DFT results

Compound & Space group & Method & Remark & Top optical phonon [cm⁻¹] & experiment \\
\hline
Zr$_4$Hf$_2$CN$_5$ & #156 & SevenNet-0 (machine-learned potential) & without LO-TO splitting & 526 & - \\
PbSi5C6 & P3m1 & DFT-PBEsol & without LO-TO splitting & 933 & - \\
AuInSb$_2$ & #156 & DFT-PBEsol & without LO-TO splitting & 172 & - \\
Al$_7$PAs$_6$ & #160 & SevenNet-0 (machine-learned potential) & without LO-TO splitting & 399 & - \\
AlScYN$_3$ & #156 & DFT-PBE & without LO-TO splitting & 648 & - \\
rhombohedral GeSe & - & DFT-PBE & without LO-TO splitting & 156 & GeSe (gamma, hexagonal layered, P63mc): highest zone-centre phonon 269 cm⁻¹ (Raman spectroscopy) \\
NbTi$_2$YO$_8$ & #82 & DFT-PBE & without LO-TO splitting & 749 & - \\
VTaC$_2$ & #123 & DFT-PBEsol & without LO-TO splitting & 698 & - \\